According to LDA, orthorhombic KScZr2O6 (Amm2) (remark: doubtful: it includes the strain energy of another functional's geometry) has an energy of formation of -3.55 eV per atom.

According to r2SCAN+rVV10, monoclinic ordered Sn0.125Ge0.875O (Cm) has an energy of formation of -1.23 eV per atom.

At the PBE+U level, orthorhombic V7FeO12F4 (Amm2) shows an energy of formation of -2.56 eV per atom.

According to PBE, hexagonal Ti3Co3Ge2Si (P-6) has an energy of formation of -0.65 eV per atom.

At the PBE level, half-Heusler LuNiBi shows an energy of formation of -0.59 eV per atom.

At the LDA level, CaZn2PSb (P3m1) (remark: doubtful: it includes the strain energy of another functional's geometry) shows an energy of formation of -0.54 eV per atom.

At the PBEsol level, trigonal Au2PbHfO4 (P-3m1) shows an energy of formation of -1.22 eV per atom.

At the revPBE level, PbCdS2 (R3m) shows an energy of formation of -0.46 eV per atom.

At the PBE level, HfNb3Si2C6 (P3m1) shows an energy of formation of -0.04 eV per atom.

At the PBEsol level, NbWO4 (Pmn21) shows an energy of formation of -2.29 eV per atom.

At the PBEsol level, cubic CsPbF3 shows an energy of formation of -2.49 eV per atom.

At the r2SCAN level, VNbC2 (Imma) shows an energy of formation of -0.59 eV per atom.

According to PET-MAD-S 1.6 (machine-learned potential), trigonal HfSi2CGe2 (P3m1) has an energy of formation of 0.23 eV per atom.

At the SevenNet-l3i5 (machine-learned potential) level, Mn3CuZn4 (Cmmm) shows an energy of formation of 0.02 eV per atom.

According to PBE, trigonal Sn2GePb (P3m1) has an energy of formation of 0.16 eV per atom.

At the rev-vdW-DF2 level, tetragonal ordered Hf0.5Ti1.5NbN3 (P4/mmm) (remark: doubtful: it includes the strain energy of another functional's geometry) shows an energy of formation of -1.64 eV per atom.

At the PBEsol level, orthorhombic PdNi5GeSi5 (Pmm2) shows an energy of formation of -0.48 eV per atom.

At the PBEsol level, tetragonal ScHf3Al12 (P4mm) (remark: doubtful: it includes the strain energy of another functional's geometry) shows an energy of formation of -0.42 eV per atom.

According to PET-OMAD-S (machine-learned potential), Ga2Al2N3As (Pm) has an energy of formation of -0.62 eV per atom.

According to PBEsol, trigonal CaInAs (P3m1) has an energy of formation of -0.66 eV per atom.

At the r2SCAN+SOC level, La2Zn17 (R-3m) (remark: doubtful: it includes the strain energy of another functional's geometry) shows an energy of formation of -0.29 eV per atom. Measurements on it find a formation enthalpy of -473 kJ/mol (give or take 0.036, at 298 K, by solution calorimetry in tin).

At the PET-MAD-S 1.6 (machine-learned potential) level, rhombohedral Ta3WC4 (R-3m) shows an energy of formation of -0.49 eV per atom.

At the LDA level, orthorhombic ordered TiGe0.5Si1.5 (Aem2) shows an energy of formation of -0.41 eV per atom.

At the PBEsol level, Ti2Fe4SnC (P4/mmm) (remark: doubtful: it includes the strain energy of another functional's geometry) shows an energy of formation of 0.17 eV per atom.

At the PBEsol level, orthorhombic NbWO5 (Amm2) shows an energy of formation of -2.42 eV per atom.

At the LDA level, Ga2AlP3 (P-3m1) shows an energy of formation of -0.16 eV per atom.

According to PBE, orthorhombic TiWO5 (Pmma) has an energy of formation of -2.38 eV per atom.

At the SevenNet-l3i5 (machine-learned potential) level, rhombohedral IrCo3GeSi3 (R3) shows an energy of formation of -0.52 eV per atom.

According to SevenNet-l3i5+D3(BJ) (machine-learned potential), monoclinic ordered H2Mg0.5Cd0.5O2 (C2/m) has an energy of formation of -1.41 eV per atom.

At the PBE level, Cu2NiSn (Pm) (remark: doubtful: it includes the strain energy of another functional's geometry) shows an energy of formation of -0.01 eV per atom. When Cu2NiSn (alloy, Fm-3m) is measured, the formation enthalpy is -56.39 kJ/mol (298 K, tin solution drop calorimetry).

At the MACE-MPA-0 (machine-learned potential) level, monoclinic CaZrTa2O8 (C2) shows an energy of formation of -3.22 eV per atom.

At the MACE-MPA-0 (machine-learned potential) level, orthorhombic Fe3Ni5 (Pmm2) shows an energy of formation of -0.02 eV per atom.